Calculated properties

SbGaAs2 (space group R3m)
functional: GGA-PBE
remark: without LO-TO splitting
highest zone-center phonon frequency: 262 cm⁻¹

MoSSe (space group P-6m2)
functional: PBE+D3(BJ)
mean electron effective mass: 0.65 electron masses

MoP (space group P-6m2)
functional: WC
density of states within about 0.2 eV of the Fermi level: 0.385 states/eV per atom
mean Fermi velocity: 6.296 10⁵ m/s

Tl4PbI6 (space group Pbam)
functional: GGA-PBEsol
lattice constant a: 9.756 Å
lattice constant b: 18.77 Å
lattice constant c: 4.536 Å
density: 7.143 g/cm³
mean distance to the nearest neighbour: 3.287 Å
experiment: a = 9.877, b = 19.117, c = 4.586 Å (diffraction, on the paper's own axes), density 6.7 g/cm³ (measured density)

Y3Sc4N7 (space group R-3m), R-3m order with 43% unlike pairs
functional: GGA-PBEsol
bulk modulus: 191 GPa

Ta2SbVO10 (space group Pm)
functional: DFT-LDA
mean distance from the Sb site to its 6 nearest neighbours: 1.966 Å

HgSnSeTe (space group Ima2)
functional: r²SCAN
formation energy: -0.1 eV per atom

Co2B (space group I4/mcm)
functional: DFT-LDA
volume: 8 Å³ per atom
experiment: volume 8.85 Å³/atom (diffraction)

ZrO2 (space group C2/m)
functional: r²SCAN
formation energy: -3.7 eV per atom
experiment: ZrO2 (α, monoclinic, P21/c): formation enthalpy -263.04 kcal/mol (single crystal, 298.15 K)

α-Zr (space group P63/mmc)
functional: DFT-LDA
density of states within about 0.2 eV of the Fermi level: 1.040 states/eV per atom

Na3CuI4 (space group P-43m)
functional: MACE-MPA-0 (machine-learned potential)
volume: 41 Å³ per atom

half-Heusler YPtBi, -4.5% biaxial strain in the (111) plane
functional: r²SCAN
remark: without LO-TO splitting
highest zone-center phonon frequency: 181 cm⁻¹

4H-SnS2 (space group P63mc), -1.6% biaxial strain in the (0001) plane
functional: LDA (VWN)
computed smallest direct gap: 1.239 eV
experiment: unstrained SnS2 (CdI2 type, P-3m1): smallest direct gap 2.88 eV (single crystal, forbidden direct transitions, optical absorption)

Ga3AlSb4 (space group P-4m2)
functional: GGA-PBE
density: 4.995 g/cm³
mean distance to the nearest neighbour: 2.692 Å
lattice constant a: 4.404 Å
lattice constant c: 12.40 Å
mean distance from the Sb site to its 4 nearest neighbours: 2.692 Å

BaSrTi2O6 (space group P4/mmm)
functional: vdW-DF
mean electron effective mass: 0.59 electron masses

ZnSiO3 (space group Cm), +1% biaxial strain in the (001) plane
functional: GGA-PBEsol
energy relative to the unstrained cell: 1.572 meV/atom
mean in-plane stress, positive in tension: 2.829 GPa

TaNbN2 (space group P-6m2), P-6m2 order with 62% unlike pairs
functional: SevenNet-l3i5 (machine-learned potential)
energy relative to the P-6m2 order with 25% unlike pairs: -1.948 meV/atom

NaLiTa2S6 (space group R3)
functional: GGA-PBE
remark: doubtful
mean electronic relative permittivity: 12.59
long-wavelength refractive index (mean over directions): 3.548

ZrSe2, 2D slab, +6% uniaxial strain in its plane, at right angles to a shortest lattice vector
functional: HSE06@PBE
ionization potential: 6.0 eV

ZrMoPI (space group Pmm2)
functional: DFT-LDA
volume: 21 Å³ per atom

emplectite CuBiS2, -3% uniaxial strain along [100]
functional: GGA-PBE
hole mass (harmonic mean over directions): 1.361 m_e
energy relative to the unstrained cell: 4.492 meV/atom
uniaxial stress, positive in tension: -2.055 GPa

Ti3GeO8 (space group P3m1), +1% biaxial strain in the (11-20) plane
functional: rigid-ion Morse (force field)
volume: 23 Å³ per atom

Sb2Se3, sheet
functional: r2SCAN+D3(BJ)
electron affinity: 4.7 eV

B2 CoGa, +1.6% uniaxial strain along [111]
functional: PET-MAD-S 1.6 (machine-learned potential)
energy relative to the unstrained cell: 2.250 meV/atom
uniaxial stress, positive in tension: 3.827 GPa